{"formula": "Lu4N2S3", "sg": "Pnnm", "xc": "r2SCAN", "cell volume per atom [Å^3/atom]": 19}
{"formula": "LiSi2BO6", "sg": "P1", "xc": "PBEsol", "cell volume per atom [Å^3/atom]": 11, "measured": "LiSi2BO6 (P21): volume = 11.12 Å³/atom (diffraction)"}
{"formula": "TaGd2LiO6", "sg": "P21/c", "xc": "PBE", "cell volume per atom [Å^3/atom]": 12}
{"formula": "Al2InP3", "sg": "Cmc21", "xc": "HSEsol", "cell volume per atom [Å^3/atom]": 22}
{"formula": "K2PoO3", "sg": "Cm", "xc": "HSE06", "cell volume per atom [Å^3/atom]": 20}
{"formula": "reidite-type HfSiO4", "xc": "HSE06", "cell volume per atom [Å^3/atom]": 10, "measured": "HfSiO4 (I41/amd): volume = 10.73 Å³/atom (diffraction)"}
{"formula": "Ac2TeI2", "sg": "R-3m", "xc": "PBE", "cell volume per atom [Å^3/atom]": 46}
{"formula": "ReMn2CoO6", "sg": "P1", "xc": "r2SCAN+U", "cell volume per atom [Å^3/atom]": 11}
{"formula": "Fe2Co2Sr5O11", "sg": "Immm", "xc": "r2SCAN+U", "cell volume per atom [Å^3/atom]": 13}
{"formula": "CuTlSe", "sg": "Pnma", "xc": "r2SCAN", "cell volume per atom [Å^3/atom]": 24}
{"formula": "Li", "sg": "P6/mmm", "xc": "PBE", "cell volume per atom [Å^3/atom]": 20, "measured": "Li (Im-3m): volume = 21.61 Å³/atom (293 K, diffraction)"}
{"formula": "Al2Zn2Ca", "sg": "I4/mmm", "xc": "r2SCAN", "cell volume per atom [Å^3/atom]": 19}